Computed values

Within SCAN+rVV10, perovskite magnesium metagermanate is found to have a volume of 9.1 Å³/atom. Experiment gives MgGeO3 (C2/c) a volume of 10.88 Å³/atom (293 K, diffraction).
hexagonal VRu3Ta2N6 (P-6m2) (lattice fixed to that of Ta2Nb3VN6) was studied in r²SCAN, where its calculated energy gap equals 0.00 eV.
cubic PbCo2Sc (Fm-3m) was studied in r²SCAN, where its a-axis length equals 6.298 Å, its mass density equals 9.839 g cm⁻³ and its mean nearest-neighbour (NN) spacing equals 2.727 Å.
half-Heusler PtTiGe (under biaxial strain of -3% in the (110) plane) was studied in PBEsol (remark: without LO-TO splitting), where its ω_max(Γ) equals 274 cm-1.
Within PBEsol, tetragonal In2AuPd5 (I4/mmm) is found to have a single-crystal elastic constant C44 of 81.05 GPa, a Poisson's ratio from the Hill-averaged bulk and shear moduli of 0.357, a polycrystalline longitudinal elastic wave velocity vl of 4.395 km s⁻¹, a transverse elastic wave velocity in the polycrystal of 2.070 km s⁻¹ and a Debye temperature from elastic wave velocities of 275.4 K.
tetragonal Co4Nb2Ta2SiGe3 (I-42m) was studied in r²SCAN, where its formation enthalpy equals -0.54 eV atom⁻¹.
Within PBEsol, Ag2HgSiS4 (I-42m) (remark: doubtful) is found to have an average electronic part of the relative permittivity of 8.451 and a long-wavelength refractive index n∞ averaged over polarisation directions of 2.907.
tetragonal vanadium monoxide (P4/nmm) (sheared by +1.5% between the [100] and [001] axes) was studied in HSEsol, where its density of states within about 0.2 eV of the Fermi energy equals 0.426 states/eV per atom, its mean Fermi velocity ⟨vF⟩ equals 4.215 10⁵ m/s, its ΔE vs. the undeformed cell equals -3.118 meV per atom and its shear stress equals -7.449 GPa.
Within PBEsol, hexagonal TaHfAsP (P63mc) is found to have a bulk modulus B of 165 GPa.
Within LDA, cubic AuScSr2O6 (Fm-3m) (remark: doubtful) is found to have a direction-averaged hole mass mh (harmonic mean) of 2.164 mₑ.
Within r²SCAN, tetragonal CuFe2V (I-4m2) (lattice fixed to that of VCuPd2) (remark: doubtful) is found to have a mean nearest-neighbour (NN) spacing of 2.622 Å and an average Fe-site bond length (12 nearest neighbors) of 2.692 Å.
Within rVV10, ZnAt2 (P42/nmc) is found to have a calculated energy gap of 0.89 eV.